[optB86b-vdW] Li2ZnSi3 (P3m1), (11-20) surface, 8.1 Å film: work function Φ = 4.21 eV
[DFT (LDA)] trigonal AuCuSnBi (P3m1), (11-20) face, film thickness 8.7 Å: work function Φ = 4.58 eV
[DFT-PBE] orthorhombic TiGeSi (F222), (1 1 0) face, film thickness 6.3 Å: work function Φ = 4.66 eV
[DFT-PBE] orthorhombic ordered WGe0.5Si1.5 (Cmmm), (0 1 0) face, film thickness 4.0 Å: work function Φ = 4.45 eV
[DFT-PBE] MoSn2 (P6222), (0001) surface, 4.9 Å film: work function Φ = 4.47 eV
[DFT-PBE] orthorhombic ZrTiN (Pmn21), (1 0 0) face, film thickness 4.7 Å: work function Φ = 3.33 eV
[DFT-PBEsol] CdCuGe (Ima2), (010) surface, 9.5 Å film: work function Φ = 4.12 eV
[DFT-PBEsol] BiSbSe3, neutral Bi vacancy in a sheet, 35-atom cell (remark: doubtful): work function Φ = 5.57 eV
[hybrid DFT (HSE06)] 2H graphite (C), freestanding sheet, N = 2 layers: work function Φ = 4.31 eV; vs measured: C (graphene, P63/mmc): work function 4.6 eV (monolayer)
[RPBE] hexagonal Ni3Sn (P63/mmc), (0001) face, film thickness 4.2 Å: work function Φ = 4.47 eV
[DFT (r2SCAN)] hexagonal NbSi2, (0001) face, film thickness 4.4 Å: work function Φ = 4.33 eV; vs measured: NbSi2 (P6222): work function 4.2 eV
[vdW-DF-C09] alpha-NiS (P63/mmc), (10-10) surface, 5.9 Å film: work function Φ = 5.33 eV
[DFT-PBEsol] Hf2CSi (Pmn21), (100) surface, 8.0 Å film: work function Φ = 4.04 eV
[DFT-PBE] TaWO4 (Cmmm), (010) surface, 14.2 Å film: work function Φ = 4.87 eV
[r2SCAN+D3(BJ)] fcc Al, (0 0 1) face, film thickness 18.1 Å: work function Φ = 4.28 eV; vs measured: work function 4.41 eV (fcc, (001) face)
[DFT-PBE] MoS2, As substituting for S in a sheet, 1 in 24: work function Φ = 5.92 eV
[PBE+D3(BJ)] monoclinic Ta2WS6 (Cm), freestanding sheet, N = 2 layers: work function Φ = 5.94 eV
[DFT-PBEsol] TaRu3 (Pm-3m), (111) surface, 4.5 Å film: work function Φ = 4.80 eV
[DFT-PBE] rhombohedral ordered LiMg0.5Zn0.5Ag2 (R-3m), (10-10) face, film thickness 6.6 Å: work function Φ = 3.59 eV
[r2SCAN+rVV10] PdNiGeSi (P21), (001) surface, 11.1 Å film: work function Φ = 4.61 eV
[DFT (LDA)] rock-salt HfC (Fm-3m), (110) surface, 9.7 Å film: work function Φ = 3.84 eV; vs measured: HfC (Fm-3m): work function 3.3 eV (approximate value)
[PBE+D3(BJ)] α′-Ag3In, (1 1 1) face, film thickness 4.9 Å: work function Φ = 4.20 eV
[PBE+D4] MgAl5, film with its surfaces parallel to the (010) planes, roughly 7 Å in thickness, a {110} face of the cubic parent, outermost aluminum substituted with indium: work function Φ = 3.75 eV
[DFT (r2SCAN)] trigonal Hf2CN (P-3m1), (10-10) face, film thickness 10.9 Å: work function Φ = 3.48 eV
[DFT-PBE] hexagonal TaGe2 (P6222), (0001) face, film thickness 11.2 Å: work function Φ = 4.30 eV
[DFT-PBE] MgPtO2 (R-3m), (11-20) surface, 8.9 Å film: work function Φ = 4.44 eV
[DFT-PBE] tetragonal RuNiAl3 (I4mm), (1 0 0) face, film thickness 9.2 Å: work function Φ = 4.19 eV
[DFT-PBE] tetragonal CsO2 (I4/mmm), (100) surface, 4.5 Å film: work function Φ = 3.51 eV
[DFT (LDA)] TiSSe, neutral selenium-on-sulfur antisite defect (SeS) in a sheet, 36-site supercell: work function Φ = 5.67 eV
[DFT (LDA)] tetragonal CuO (P42/mmc), (1 0 1) face, film thickness 7.7 Å: work function Φ = 5.87 eV; vs measured: CuO (C2/c): work function 5.34 eV (photoemission)
[DFT-PBEsol] VCr2Se2Te4, freestanding sheet: work function Φ = 4.91 eV
[DFT (r2SCAN)] LaIrSi3 (I4mm), (100) surface, 4.3 Å film: work function Φ = 4.15 eV